Calculated properties

Task: estimate the DFT-PBEsol result for trigonal SrCoO6I (space group P312) (remark: without LO-TO splitting).
Answer: highest optical phonon frequency at Γ 674 cm⁻¹

Task: estimate the DFT-PBEsol result for monoclinic lithium orthotantalate (Li3TaO4) (space group C2/m).
Answer: cell volume per atom 9.3 A^3/atom
Experimentally, Li3TaO4 (C2/c) has a volume of 9.43 Å³/atom (293 K, diffraction).